DFT results

Crystal	Space group	Case	experiment	Theory	Result
NbTaC₂	P6̄m2	-	-	MACE-MPA-0 (machine-learned potential)	C44 39.79 GPa; Poisson's ratio from the Hill-averaged bulk and shear moduli 0.376; polycrystalline P-wave velocity 6.260 km s⁻¹; S-wave velocity of the polycrystalline material 2.792 km s⁻¹; elastic-constant Debye temperature T_D 412.9 K
zinc-blende HgSe	-	external pressure of 6 GPa	HgSe (F-43m) at ambient pressure: volume 28.15 Å³/atom (diffraction)	PBE+D4	average volume per atom 27.1 Å³ per atom
AlGaInP₃	P3m1	ε = +2.4% along [0001], all other strain components zero	-	PET-OMAD-S+D3(BJ) (machine-learned potential)	E(ε) − E(0) 5.763 meV atom⁻¹; longitudinal stress in uniaxial tension (+) or compression (−) 3.558 GPa
ZnPb₂Se₂Te	I4/mmm	-	-	PET-MAD-S 1.6 (machine-learned potential)	lowest zone-centre optic mode frequency (negative when imaginary) -87.43 cm^-1